Simulation summary

1. Cr<sub>7</sub>Cs<sub>24</sub>O<sub>28</sub>V (P1): HSE06 (remark: the magnetic order is undecided) largest local moment 2.10 Bohr magnetons, magnetic polarization J 0.02 T, E(lowest non-FM order) − E(FM) -28 meV per magnetic atom
2. Fe5Co6Ge (Immm): r2SCAN largest local moment 3.14 Bohr magnetons, magnetic polarization J 2.14 T, magnitude of the spin polarization at the Fermi level 4 %, E(lowest non-FM order) − E(FM) 161 meV per magnetic atom
3. double perovskite IrLa<sub>2</sub>MgO<sub>6</sub>: r2SCAN largest local moment 0.45 Bohr magnetons, magnetic polarization J 0.00 T, E(lowest non-FM order) − E(FM) -4 meV per magnetic atom [measured: ordered moment = 0.6 μB (for Ir, new refinement of earlier neutron powder data)]
4. CuMn<sub>2</sub>O<sub>4</sub> (Imma): r2SCAN largest local moment 3.32 Bohr magnetons, magnetic polarization J 0.49 T, E(lowest non-FM order) − E(FM) -13 meV per magnetic atom
5. CePt3B (P4mm): r2SCAN (remark: the magnetic order is undecided) largest local moment 0.86 Bohr magnetons, magnetic polarization J 0.13 T, magnitude of the spin polarization at the Fermi level 65 %, E(lowest non-FM order) − E(FM) 1 meV per magnetic atom
6. FeMn<sub>2</sub>Si (F-43m): r2SCAN largest local moment 2.96 Bohr magnetons, magnetic polarization J 0.52 T, magnitude of the spin polarization at the Fermi level 100 %
7. CaOY<sub>2</sub> (R-3m): r2SCAN largest local moment 0.13 Bohr magnetons, magnetic polarization J 0.00 T, magnitude of the spin polarization at the Fermi level 0.00 %, E(lowest non-FM order) − E(FM) -62 meV per magnetic atom
8. Ca<sub>7</sub>CuF<sub>48</sub>Nb<sub>8</sub> (P-1): r2SCAN (remark: the magnetic order is undecided) largest local moment 0.46 Bohr magnetons, magnetic polarization J 0.07 T, magnitude of the spin polarization at the Fermi level 100 %, E(lowest non-FM order) − E(FM) 1 meV per magnetic atom
9. Hf<sub>2</sub>MnSb<sub>5</sub>Zr<sub>8</sub> (I422): r2SCAN largest local moment 3.63 Bohr magnetons, magnetic polarization J 0.00 T, magnitude of the spin polarization at the Fermi level 0.00 %, E(lowest non-FM order) − E(FM) -30 meV per magnetic atom
10. Bi8CuSi7O28 (P1): r2SCAN (remark: the magnetic order is undecided) largest local moment 0.94 Bohr magnetons, magnetic polarization J 0.06 T, E(lowest non-FM order) − E(FM) 0.0 meV per magnetic atom
11. FeLi<sub>5</sub>Pd<sub>6</sub> (Immm): r2SCAN (remark: the magnetic order is undecided) largest local moment 3.49 Bohr magnetons, magnetic polarization J 0.30 T, magnitude of the spin polarization at the Fermi level 38 %, E(lowest non-FM order) − E(FM) 2 meV per magnetic atom
12. Ba3InCrO6 (R-3c): r2SCAN largest local moment 2.42 Bohr magnetons, magnetic polarization J 0.00 T, E(lowest non-FM order) − E(FM) -8 meV per magnetic atom
13. BeCr<sub>8</sub>F<sub>48</sub>Mg<sub>3</sub> (P-1): r2SCAN+U+rVV10 (remark: the magnetic order is undecided) largest local moment 0.85 Bohr magnetons, magnetic polarization J 0.14 T, E(lowest non-FM order) − E(FM) 0.0 meV per magnetic atom
14. BiCaSc (I4/mmm): r2SCAN (remark: the magnetic order is undecided) largest local moment 0.54 Bohr magnetons, magnetic polarization J 0.10 T, magnitude of the spin polarization at the Fermi level 55 %, E(lowest non-FM order) − E(FM) 1 meV per magnetic atom
15. alpha-CuNb<sub>2</sub>O<sub>6</sub>: HSE06 largest local moment 0.77 Bohr magnetons, magnetic polarization J 0.00 T, E(lowest non-FM order) − E(FM) -2 meV per magnetic atom
16. Fe<sub>2</sub>GeO<sub>5</sub> (P-1): r2SCAN largest local moment 3.89 Bohr magnetons, magnetic polarization J 0.00 T, E(lowest non-FM order) − E(FM) -80 meV per magnetic atom